formula & space group & system & experiment & method & remark & result \\
\hline
MnCoNi & P3m1 & (11-20) surface, 3.6 Å film & - & GGA-PBEsol & doubtful & magnetic moment 2.01 Bohr magnetons per atom \\
orthorhombic GeS & Pnma & sheet, 2 layers & GeS (Pnma): electron affinity = 4.11 eV (photoemission ionisation energy minus band gap) & PBE0@PBE & - & electron affinity (EA) 2.86 eV \\
6H-ZnS & P6$_3$mc & neutral vacant sulfur site (Va$_{S}$) (site 1 of 3), zinc-rich, 36 atoms/cell & - & GGA-PBEsol & - & formation energy E$_f$ 2.03 eV \\
L12 NbRu3 & Pm-3m & (111) surface, 4.5 Å film & - & GGA-PBEsol & - & WF 4.80 eV \\
HfTiO4 & Pmmm & - & - & LAK & - & V/N 11.7 Å³/atom \\
rhombohedral MgCuO3 & R-3 & (0001) face, 9.1 Å film & - & GGA-PBE & - & ionization energy 7.38 eV \\
YbH2 & Pnma & (110) surface, 4.4 Å film & - & GGA-PBEsol & 4f levels left out & electron affinity (EA) 1.46 eV \\
In2GaAlO6 & R3 & - & - & PBEsol+D3(BJ) & doubtful: it includes the strain energy of another functional's geometry & ΔE$_f$ -2.10 eV atom⁻¹ \\
WSTe & - & two-dimensional crystal & - & GGA-PBE & doubtful & electron affinity (EA) 4.45 eV \\
In2O3 & Pbcn & (100) surface, 8.0 Å film & bulk In2O3 (bixbyite, Ia-3): optical gap = 3.71 eV & GGA-PBE & - & theoretical direct gap E$_g$,dir 1.198 eV \\
monoclinic HfO2 & P21/c & (010) surface, 7.8 Å film & bulk HfO2 (monoclinic, P21/c): band gap = 5.7 eV & GGA-PBE & - & theoretical band gap 2.23 eV \\
Cd4SeS3 & P-43m & - & - & GGA-PBEsol & - & incompressibility 59 GPa \\
face-centered cubic Ni(001) slab & - & slab thickness = 13.9 Å & bulk Ni (Fm-3m): band gap = 0 eV (a metal, no gap) & GGA-PBEsol & - & theoretical band gap 0.00 eV \\
MoGeSi & Pmn21 & W substituting for Mo (next to 5 Ge and 4 Si), 25% W & - & GGA-PBE & - & DOS within ~0.4 eV of E$_F$ 0.121 states/eV per atom \\
hexagonal BAs & P6$_3$/mmc & two-dimensional crystal, 2L & - & rev-vdW-DF2 & doubtful: the k-points may have missed a band edge, or a crossing of bands & ionization energy 5.17 eV \\
monoclinic Ru$_2$GeSi & P2$_1$ & - & - & GGA-PBE & - & a 4.807 Å; unit cell dimension b 4.816 Å; c 4.825 Å; ρ 9.005 g/cm³; average nearest-neighbor distance 2.427 Å; ∠(a, c) of the conventional cell 91.05 ° \\
trigonal Hg$_2$Mg$_2$S$_3$Se & P3m1 & - & - & GGA-PBE & - & a 4.198 Å; c 13.60 Å \\
orthorhombic Ge$_2$N$_2$O(010) slab & Cmc2$_1$ & slab thickness = 8.7 Å & - & LDA & - & electron affinity (EA) 4.92 eV \\
ferroelectric LiNbO$_3$(11$\bar{2}$0) slab & - & slab thickness = 7.7 Å & LiNbO3 (R3c): electron affinity = 1.5 eV & HSE06@PBE & - & electron affinity (EA) 3.49 eV \\
zinc-blende CdTe & F$\bar{4}$3m & aluminum at the cadmium position (Al$_{Cd}$), 1-in-16 replacement & - & rev-vdW-DF2 & doubtful: it includes the strain energy of another functional's geometry & ΔE$_{sub}$ 0.64 eV \\
rhombohedral silver tantalum oxide (AgTaO$_3$) & R$\bar{3}$c & molybdenum at the tantalum position (Mo$_{Ta}$), 1-in-8 replacement & - & SCAN & doubtful & M$_{tot}$ per cell 0.333 Bohr magnetons; largest single-site spin moment (m$_{max}$) 0.282 Bohr magnetons \\
hexagonal La$_2$O$_2$S(10$\bar{1}$1) slab & P$\bar{3}$m1 & slab thickness = 6.2 Å & - & r²SCAN & - & γ$_{surf}$ 0.61 J/m^2 \\
triclinic Pb$_2$BiSb$_3$O$_6$S$_6$ & P1 & - & - & GGA-PBEsol & doubtful & harmonic mean of the directional hole effective masses 1.145 m_e \\
monoclinic GeSi$_3$ & C2/m & neutral native silicon interstitial (Si$_{i}$), germanium-rich, 32 atoms/cell & - & GGA-PBEsol & - & formation energy E$_f$ 3.35 eV \\
tantalum selenide (TaSe$_2$) & - & antimony at the tantalum position (Sb$_{Ta}$) in a sheet, x_Sb = 14.3% & - & GGA-PBEsol & - & WF 5.43 eV \\
rutile MoO$_2$(001) slab & - & slab thickness = 5.4 Å & - & LDA & - & separation of the film's two opposite outermost atomic planes 3.931 Å \\
hexagonal lanthanum vanadium germanide (LaVGe$_3$) & P6$_3$/mmc & potassium at the lanthanum position (K$_{La}$), 1-in-6 replacement & - & WC & doubtful: it includes the strain energy of another functional's geometry & ΔE$_{sub}$ 2.39 eV \\
orthorhombic Li$_4$GeO$_4$ & Cmcm & - & - & LDA & - & ΔE$_f$ -2.22 eV atom⁻¹ \\
trigonal Zn$_2$SeTe & P3m1 & cadmium at the zinc position (Cd$_{Zn}$) (next to 3 Se and 1 Te), 1-in-18 replacement & - & WC & doubtful: it includes the strain energy of another functional's geometry & ΔE$_{sub}$ 0.05 eV \\
rhombohedral In$_5$Al$_2$As$_5$Sb$_2$ & R3m & - & - & r²SCAN & - & ΔE$_f$ -0.36 eV atom⁻¹ \\
orthorhombic yttrium scandium indium nitride (YSc$_2$In$_2$N$_5$) & Immm & (010) facet, slab thickness = 7.0 Å & - & GGA-PBEsol & - & γ$_{surf}$ 1.04 J/m^2 \\
tetragonal magnesium yttrium antimonide (MgY$_2$Sb$_2$) & P4/mbm & - & - & PW91 & doubtful: it includes the strain energy of another functional's geometry & ΔE$_f$ -0.86 eV atom⁻¹ \\